- ScInN<sub>2</sub> [P-4m2, #115], biaxially strained by +1% in the (001) plane: PET-MAD-S 1.6 (machine-learned potential) mean atomic volume 15.2 Å3/atom
- TaNb<sub>3</sub>C<sub>4</sub> [Pm-3m, #221]: DFT (PBE) mean atomic volume 11.2 Å3/atom
- omega-zirconium: DFT (PBEsol) mean atomic volume 22.2 Å3/atom [observed: Zr (Im-3m): volume 23.72 Å³/atom (diffraction)]
- indium monoarsenide, pressurized to 1.5 GPa: DFT (PBEsol) mean atomic volume 27.5 Å3/atom [observed: InAs (F-43m) at ambient pressure: volume 27.79 Å³/atom (diffraction)]
- ruthenium monoaluminide [P3m1, #156]: DFT (PBEsol) mean atomic volume 14.1 Å3/atom [observed: RuAl (Pm-3m): volume 13.39 Å³/atom (diffraction)]
- NiCuAl<sub>2</sub> [P-6m2, #187]: DFT (LDA) mean atomic volume 12.4 Å3/atom
- Nb<sub>2</sub>Fe<sub>2</sub>SbAs [P-4m2, #115]: PET-OMAD-S (machine-learned potential) mean atomic volume 16.1 Å3/atom
- FeSi-type RuSi [P213]: DFT (r2SCAN) mean atomic volume 13.0 Å3/atom
- cadmium(II) telluride, biaxially strained by -1% in the (001) plane: Stillinger-Weber (force field) mean atomic volume 34.0 Å3/atom [observed: unstrained CdTe (F-43m): volume 34.01 Å³/atom (diffraction)]
- hafnium germanate [Cmmm, #65]: MS2 mean atomic volume 11.0 Å3/atom [observed: HfGeO4 (I41/a): volume 10.34 Å³/atom (diffraction)]
- Nb<sub>4</sub>Fe<sub>4</sub>SbAs<sub>3</sub> [P-43m, #215]: DFT (PBEsol) mean atomic volume 15.4 Å3/atom
- Cu<sub>3</sub>Pt [Fm-3m, #225]: DFT (PBEsol) mean atomic volume 12.4 Å3/atom
- Na2HgO2 [I4/mmm], -4.5% biaxial strain in the (001) plane: PET-OMat-S (machine-learned potential) mean atomic volume 14.9 Å3/atom [observed: unstrained Na2HgO2 (I4/mmm): volume 15.58 Å³/atom (diffraction)]
- Zn<sub>2</sub>SeTe [P-4m2, #115], pressurized to 2 GPa: Stillinger-Weber (force field) mean atomic volume 25.0 Å3/atom
- B3 aluminum monophosphide, biaxially strained by +2% in the (001) plane: rSCAN mean atomic volume 20.9 Å3/atom
- InAlN<sub>2</sub> [R3m, #160]: DFT (PBEsol) mean atomic volume 12.9 Å3/atom
- zinc monoxide [F-43m, #216], +2% axial strain in the [001] direction: Tersoff (force field) mean atomic volume 11.9 Å3/atom [observed: unstrained ZnO (P63mc): volume 11.90 Å³/atom (293 K, diffraction)]
- hexagonal delafossite ScCuO<sub>2</sub>: PET-OMAD-S (machine-learned potential) mean atomic volume 12.5 Å3/atom [observed: volume 12.79 Å³/atom (300 K, diffraction)]
- GaAlP<sub>2</sub> [R3m, #160]: GFN1-xTB (tight binding) mean atomic volume 21.9 Å3/atom
- RbBiS<sub>2</sub> [R-3m, #166]: PET-MAD-S 1.6 (machine-learned potential) mean atomic volume 29.0 Å3/atom
- MgHgS<sub>2</sub> [P-4m2, #115], biaxially strained by +2% in the (001) plane: DFT (PBE) mean atomic volume 25.1 Å3/atom
- NaNCO [R3m, #160], biaxially strained by +1% in the (11-20) plane: PET-OMat-S (machine-learned potential) mean atomic volume 15.0 Å3/atom [observed: unstrained NaNCO (R3m): volume 13.93 Å³/atom (diffraction)]
- cubic CsCdCl3 [Pm-3m], at 0.5 GPa: DFT (r2SCAN) mean atomic volume 28.7 Å3/atom [observed: CsCdCl3 (Pm-3m) at ambient pressure: volume 28.12 Å³/atom (diffraction)]
- InGaN<sub>2</sub> [P3m1, #156]: PET-OMAD-S (machine-learned potential) mean atomic volume 13.4 Å3/atom
- WIr<sub>2</sub>Al [P4/mmm, #123]: PET-MAD-S 1.6 (machine-learned potential) mean atomic volume 14.2 Å3/atom
- PdAuSn [I4/mmm, #139]: DFT (PBEsol) mean atomic volume 18.5 Å3/atom
- silicon(IV) sulfide [P3<sub>2</sub>21, #154]: SCAN mean atomic volume 21.5 Å3/atom [observed: SiS2 (I-42d): volume 21.34 Å³/atom (diffraction)]
- Cr3Si-type V<sub>3</sub>Pt: DFT (r2SCAN) mean atomic volume 13.7 Å3/atom [observed: volume 13.95 Å³/atom (diffraction)]
- B2 ScAg [Pm-3m], at 2.5 GPa: PET-MAD-S 1.6 (machine-learned potential) mean atomic volume 19.4 Å3/atom [observed: ScAg (Pm-3m) at ambient pressure: volume 19.86 Å³/atom (diffraction)]
- 6H-carborundum, -0.8% axial strain in the [0001] direction: PET-OMAD-S (machine-learned potential) mean atomic volume 10.3 Å3/atom [observed: unstrained SiC (6-layer polytype, P63mc): volume 10.36 Å³/atom (diffraction)]
- zinc monoselenide: DFT (PBEsol) mean atomic volume 22.3 Å3/atom [observed: volume 22.76 Å³/atom (diffraction)]
- TaWC [P3m1, #156]: DFT (PBEsol) mean atomic volume 12.9 Å3/atom